Simulation summary

[PBEsol] (111) nickel disilicide surface [Fm-3m], 15.6 Å thick film: surface energy = 1.22 J/m2
[PW91] (010) RbKCu2O4 surface [Amm2], 9.4 Å thick film: electron affinity = 3.16 eV
[PBE+D3(BJ)] MoOS [P4/nmm], sheet, 1 layer: mean distance to the nearest neighbour = 2.251 Å, height between the outermost atoms = 5.097 Å, lattice constant a = 3.218 Å
[PBE] Fe2AsPTe6, nanosheet: largest spin moment on one atom = 0.074 μB
[revPBE] MgZnO2 [P3m1]: computed band gap = 1.81 eV [experiment: Mg0.5Zn0.5O (alloy): band gap = 4.5 eV (film)]
[r²SCAN+rVV10] MoSSe [Cm], nanosheet, 3L: computed band gap = 1.06 eV [experiment: MoSSe (P3m1): optical gap = 1.78 eV (film, 1 layer, 0 K, photoluminescence of the neutral exciton)]
[PET-MAD-S 1.6 (machine-learned potential)] CdHgSeTe [P3m1]: formation energy = -0.45 eV/atom
[PBEsol] (10-10) Co3Cu3Al2 surface [R-3m], 3.5 Å thick film: work function = 4.39 eV
[PBEsol] antifluorite lithium sulphide [Fm-3m], neutral vacant Li site, 48-atom host supercell, S-rich regime: formation energy = 1.34 eV
[LDA] GeSiCSn [P3m1], neutral vacant Si site (next to 1 C), 32-atom cell, μi = μi(pure element) (remark: doubtful): formation energy = 2.85 eV
[PBE] Ti2CN [R-3m]: density of states within about 0.4 eV of the Fermi level = 0.310 states/eV per atom
[PBE] rock-salt BaTe [Fm-3m], (110) surface, 7.5 Å film: ionization potential = 3.60 eV [experiment: BaTe (cubic, Fm-3m): ionisation energy = 4.8 eV (298 K, photoelectric threshold)]
[MACE-MPA-0 (machine-learned potential)] Pt3PdBi3Sb5 [P1]: bulk modulus = 88 GPa
[MACE-MPA-0 (machine-learned potential)] Al6P3As2Sb [C2], neutral P-on-As antisite defect, 36-atom cell, μi = μi(pure element): formation energy = -0.32 eV
[PET-OMat-S (machine-learned potential)] (001) fcc palladium surface, 13.7 Å thick film: surface energy = 1.48 J/m2 [experiment: Pd (fcc, Fm-3m): mean surface energy = 2.1 J/m²]
[PBE] YIn2Ga9N12 [P1]: computed band gap = 1.19 eV
[PET-OMAD-S (machine-learned potential)] AgAu3Hg4Te4I4 [Pm]: formation energy = -0.14 eV/atom
[PBEsol] Ga3AlAs4 [P3m1], (11-20) surface, 10.0 Å film: electron affinity = 3.99 eV
[PBEsol] MgCd4Se5 [I-4m2] (remark: without LO-TO splitting): highest zone-center phonon = 295 cm-1
[HSE06@PBE] SrTe2 [Pa-3]: computed smallest direct gap = 2.492 eV
[WC] Hf4ZrN5 [I4/mmm]: density of states within about 0.4 eV of the Fermi level = 0.304 states/eV per atom
[PBE] Sn3SiGe4 [P3m1]: density of states within about 0.4 eV of the Fermi level = 0.093 states/eV per atom
[PBEsol] In2CTe [R3m]: volume = 24.2 Å³/atom
[LDA] TaW3Se4Te4 [P3m1], Br substituting for Te (site 2 of 4), 1 in 12 (remark: doubtful: it includes the strain energy of another functional's geometry): substitution energy = 0.36 eV
[PBE+D2] c-elemental silicon, neutral monovacancy, 32-atom simulation cell (remark: doubtful: the moment doesn't fit the electron count, so bands are partly filled on this k-mesh): net spin moment of the cell = 0.640 μB, largest spin moment on one atom = 0.041 μB
[r²SCAN] In3GaAl2As6 [P3m1]: lattice constant a = 4.150 Å, lattice constant c = 20.58 Å
[PW91] CoCuAl2 [P4/mmm], neutral Al-on-Cu antisite defect, 32-atom simulation cell: density of states within about 0.4 eV of the Fermi level = 0.406 states/eV per atom, spin polarisation near the Fermi level = -4.04 %, net spin moment of the cell = 2.817 μB, largest spin moment on one atom = 0.390 μB
[revPBE] CaCo2P2 [I4/mmm], (100) surface, 3.9 Å film (remark: doubtful): density of states within about 0.2 eV of the Fermi level = 0.482 states/eV per atom
[PW91] Mg3ZnSe4 [Pm-3m]: computed band gap = 0.00 eV
[WC] NaLi3V4O12 [C2] (remark: doubtful: it includes the strain energy of another functional's geometry): energy of mixing from NaVO3 and LiVO3 in the C2/c structure = 1.211 meV/atom
[PBEsol] Pt3PdGe2Si2 [Pm]: lattice constant a = 5.645 Å, lattice constant b = 3.618 Å, lattice constant c = 6.075 Å, β of the conventional cell = 90.10 °
[HSE06@PBE] BiSbTe3, nanosheet: computed widest gap near the Fermi level = 1.192 eV, computed gap between filled and empty levels = 1.192 eV